[PET-OMat-S+D3(BJ) (machine-learned potential)] Sb₂O₃ [P2₁/m, no. 11]: mean atomic volume = 17 Å3/atom; vs experimental value: Sb2O3 (Fd-3m): volume 17.17 Å³/atom (diffraction)
[rev-vdW-DF2] Cu2CrSe4 [I-42m], +1% uniaxial strain along [001]: mean atomic volume = 22 Å3/atom
[HSE06+D3] C₆H₃F₃ [C2/c, no. 15], at 1 GPa: mean atomic volume = 10 Å3/atom; vs experimental value: C6H3F3 (C2/c) at ambient pressure: volume 11.65 Å³/atom (233 K, diffraction)
[GFN1-xTB (tight binding)] Al₅P₂As₃ [I-4m2, no. 119], at 2 GPa: mean atomic volume = 21 Å3/atom
[MACE-MPA-0 (machine-learned potential)] InAgSe₂ [P1, no. 1]: mean atomic volume = 29 Å3/atom; vs experimental value: InAgSe2 (I-42d): volume 27.00 Å³/atom (diffraction)
[PBEsol] MgAl2GeO6 [R-3]: mean atomic volume = 10 Å3/atom
[SevenNet-l3i5 (machine-learned potential)] CrHf₄CN₄ [I4mm, no. 107]: mean atomic volume = 12 Å3/atom
[SCAN+rVV10] Mo₃Ti₄ [R-3m, no. 166]: mean atomic volume = 16 Å3/atom
[PBEsol] Mg3TiRh4 [P4/mmm], +1.2% uniaxial strain along [001]: mean atomic volume = 15 Å3/atom
[HSE06] AlCdF₅ [Immm, no. 71]: mean atomic volume = 13 Å3/atom
[r2SCAN] Al7P4Sb3 [R3m]: mean atomic volume = 24 Å3/atom
[PBEsol] Hf2GaC [R3m], at 6 GPa: mean atomic volume = 15 Å3/atom